In<sub>2</sub>STe<sub>2</sub> (Imm2) was studied in DD-r2SCANH, where its calculated energy band gap equals 2.0 eV. Within PBEsol, TaWTi (Amm2) (remark: without LO-TO splitting) is found to have a highest optical phonon frequency at Γ of 249 1/cm. Within PET-OMAD-S+D3(BJ) (machine-learned potential), YHBrI (P6<sub>3</sub>mc) (+2% uniaxial deformation along [0001]) is found to have a volume per atom of 23 Å3/atom. ordered Mg<sub>0.8</sub>Zn<sub>0.2</sub>O (I4/m) was studied in PBEsol, where its C<sub>33</sub> equals 288.9 GPa, its C<sub>44</sub> equals 131.9 GPa, its ν<sub>H</sub> equals 0.222, its longitudinal sound velocity v<sub>l</sub> (polycrystalline) equals 8.605 km/s, its polycrystalline transverse sound velocity equals 5.143 km/s and its Debye temperature from elastic constants equals 802.6 K. Co<sub>4</sub>Si (I4/m) (-1.5% uniaxial deformation along [001]) was studied in MACE-MPA-0 (machine-learned potential), where its E(ε) − E(0) equals 1.202 meV per atom and its applied uniaxial stress (σ > 0 for tension) equals -2.377 GPa. Within SOGGA, NaGaTe2 (I-42d) (remark: doubtful: it relaxed to a cell whose proportions differ from the given one's by over 8%) is found to have a heat of formation of -0.5 eV/atom. Si<sub>2</sub>C<sub>3</sub> (I-4m2) was studied in r2SCAN, where its cell parameter a equals 2.972 angstrom, its c-axis lattice parameter equals 21.31 angstrom, its ρ equals 3.252 g/cm³, its average nearest-neighbor distance equals 1.817 angstrom, its shortest Si–neighbor distance in the first coordination shell equals 1.853 angstrom and its maximum distance from Si to its first-shell neighbors equals 1.858 angstrom. Within r2SCAN, HgSnSe (Cmme) (under 4.5 GPa pressure) is found to have a cell parameter a of 5.780 angstrom, a b-axis lattice constant of 5.912 angstrom, a c-axis lattice parameter of 8.638 angstrom, a ρ of 8.962 g/cm³, an average nearest-neighbor distance of 2.801 angstrom and a shortest Hg–neighbor distance in the first coordination shell of 2.890 angstrom. Within LDA, B<sub>3</sub>N<sub>2</sub>P (P3m1) (remark: doubtful: it includes the strain energy of another functional's geometry) is found to have a heat of formation of -0.7 eV/atom. CuAl<sub>3</sub> (Pm-3m) was studied in AM05, where its volume per atom equals 15 Å3/atom. Li2HfI6 (R-3) was studied in r2SCAN+D3(BJ), where its ρ equals 5.169 g/cm³, its average nearest-neighbor distance equals 2.874 angstrom, its cell parameter a equals 7.204 angstrom and its mean bond length between the Li site and its 6 nearest neighbours equals 2.958 angstrom. NiNb<sub>2</sub>O<sub>6</sub> (C2/m) was studied in HSE06, where its volume per atom equals 12 Å3/atom. When NiNb2O6 (Pbcn) is measured, the volume is 11.16 Å³/atom (diffraction). Within PBEsol, SrScF<sub>5</sub> (P-1) is found to have a volume per atom of 15 Å3/atom. La<sub>3</sub>YO<sub>6</sub> (P3m1) was studied in HSE06, where its calculated lowest direct bandgap equals 5.500 eV. Within r2SCAN, GaAl<sub>2</sub>N<sub>3</sub> (I-4m2) is found to have a volume per atom of 11 Å3/atom. ordered AlP<sub>0.2</sub>As<sub>0.8</sub> (I-4) was studied in r2SCAN, where its heat of formation equals -0.7 eV/atom.